First-principles data

| Compound | Symmetry | measured | Functional | Result |
|---|---|---|---|---|
| VSrO2H | P4/mmm, No. 123 | ordered moment = 1.56 μB (for V) | rSCAN | max. atomic spin moment ms 1.668 μ_B |
| CuGeIn2O5 | P3m1, No. 156 | - | r2SCAN+rVV10 | formation enthalpy -1.2 eV atom⁻¹ |
| Ca5Ga4Ge | P4/mmm | - | HISS+SOC | density of states within about 0.2 eV of the Fermi energy 0.353 states/eV per atom |
| Cs4SrCaMg2Bi4 | C2 | - | DFT (PBEsol) | V/N 42 Å3/atom |